NaCa2TaO5 [Immm, #71] | DFT (PBEsol) | volume: 14 Å³ per atom
Sr2LaTaO6 [R-3, #148] | DFT (PBEsol) | mean electronic relative permittivity: 4.477 | long-wavelength refractive index (mean over directions): 2.116 | birefringence (extraordinary less ordinary index): -0.025
NaN3 [I4/mcm] | HSE06+BSE | binding energy of the lowest direct exciton: 2.232 eV | refractive index at 589 nm with excitons: 1.821; vs measured: NaN3 (R-3m): refractive index 1.52 (along c)
ordered InTe0.5Se0.5 [P-6m2, #187] | rVV10 | elastic constant C44: 9.86 GPa | Poisson's ratio (Hill average): 0.285
magnetite (Fe3O4) [Fd-3m], +1.5% uniaxial strain along [001] | DFT (r2SCAN) | lowest optical phonon at the zone centre (negative if imaginary): 133.1 cm⁻¹
Zr3Pt4P4 [I-42m] | HISS | calculated smallest direct gap: 1.625 eV | hole mass (harmonic mean over directions): 0.297 m_e
wolframite-type NiMoO4 [P2/c], -1% biaxial strain in the (010) plane | DFT (r2SCAN) (remark: not the ground state; without LO-TO splitting) | highest zone-center phonon: 849 cm⁻¹; vs measured: unstrained NiMoO4 (P2/c): highest zone-centre phonon 852 cm⁻¹ (polycrystal, 295 K, Raman spectroscopy)
Mn2CoSn3 [Cmmm, #65] | HSEsol | magnetic moment: 1.5 μB per atom
Sc3Cu3SiGe2 [P-62m, #189] | hybrid DFT (HSE06) | density of states within about 0.2 eV of the Fermi level: 0.108 states/eV per atom
ordered AlAs0.2Sb0.8 [Cm, #8] | DFT (r2SCAN) | volume: 28 Å³ per atom
Ga4N3P [P3m1, #156] | HSEsol | volume: 13 Å³ per atom
ordered Zr1.5Ti0.5BiP [P3m1, #156] | LAK (remark: doubtful: it includes the strain energy of another functional's geometry) | formation energy: -0.9 eV per atom
V10CoNi [C2/m] | r²SCAN+rVV10 (remark: doubtful: the cell and its end members may not have kept one structure) | energy of mixing from V5Co and V5Ni in the Cmmm structure: 2.238 meV/atom
rock-salt SnTe [Fm-3m], +3% uniaxial strain along [110] | DFT-LDA | volume: 31 Å³ per atom; vs measured: unstrained SnTe (Fm-3m): volume 31.11 Å³/atom (diffraction)
SiF4 [I-43m, #217] | r²SCAN+D3(BJ) (remark: doubtful) | volume: 15 Å³ per atom; vs measured: volume 15.83 Å³/atom (diffraction)
Au2AgNiIn2 [C2], +1% biaxial strain in the (010) plane | DFT (PBEsol) | volume: 18 Å³ per atom
Li4PoTe [P4/mmm, #123] | DFT (PBEsol) | mean electronic relative permittivity: 5.487 | long-wavelength refractive index (mean over directions): 2.342 | birefringence (extraordinary less ordinary index): -0.004
ZrTiNbN3 [Imm2, #44] | DFT (r2SCAN) | density of states within about 0.2 eV of the Fermi level: 0.376 states/eV per atom | Drude plasma energy (mean over directions): 6.960 eV | resistivity times mean free path, ρλ (mean over directions): 7.678 10⁻¹⁶ Ω m²
As4O2S2TeSe [Cm, #8] | SCAN | calculated band gap: 1.0 eV
La3Au3Bi2SbH3 [R3, #146] | DFT-LDA | volume: 20 Å³ per atom
spinel CdV2O4 | r²SCAN+rVV10 (remark: not the ground state) | formation energy: -2.3 eV per atom
ordered ScNi4Al0.5In0.5 [Immm, #71] | MACE-MPA-0 (machine-learned potential) | transverse speed of sound in a polycrystal: 2.908 km/s | elastic Debye temperature: 401.3 K
TiPO4 [Cmcm, #63] | DFT (r2SCAN) | calculated band gap: 0.0 eV
zircon LuVO4 | WC | volume: 13 Å³ per atom; vs measured: volume 12.80 Å³/atom (298 K, diffraction)
BaPtZn [P63/mmc, #194], +2% [11-20] uniaxial strain | hybrid DFT (HSE06) | calculated band gap: 0.0 eV
rhombohedral LaAlO3 [R-3c], +1.2% uniaxial strain along [1-100] | DFT (PBEsol) | energy relative to the unstrained cell: 1.238 meV/atom | uniaxial stress, positive in tension: 3.341 GPa
TiMo [Fd-3m, #227] | DFT (r2SCAN) | density of states within about 0.2 eV of the Fermi level: 1.523 states/eV per atom | mean Fermi velocity: 3.959 10⁵ m/s | Drude plasma energy (mean over directions): 6.908 eV | resistivity times mean free path, ρλ (mean over directions): 4.635 10⁻¹⁶ Ω m²
ordered PbGe0.5Sn0.5 [Pmm2, #25], pressurized to 4.5 GPa | MACE-MPA-0 (machine-learned potential) (remark: doubtful: it relaxed to a cell whose proportions differ from the given one's by over 8%) | volume: 32 Å³ per atom
CoB [Cmcm, #63], [010], [100] shear strain component = +2.25% | DFT (r2SCAN) | density of states within about 0.2 eV of the Fermi level: 0.322 states/eV per atom | mean Fermi velocity: 3.317 10⁵ m/s | energy relative to the unstrained cell: 2.009 meV/atom | shear stress: 3.781 GPa
Li2AcAlSe3S [Cm, #8] | DFT (PBEsol) | lowest optical phonon at the zone centre (negative if imaginary): 74.89 cm⁻¹ | mean electronic relative permittivity: 6.337 | long-wavelength refractive index (mean over directions): 2.517
Zr3Sn [P63/mmc, #194] | r²SCAN+SOC | calculated band gap: 0.0 eV; vs measured: Zr3Sn (A15, Pm-3n): band gap 0 eV (a metal, no gap)
Sc2HfAg [P4/mmm, #123] | MACE-MPA-0 (machine-learned potential) | volume: 22 Å³ per atom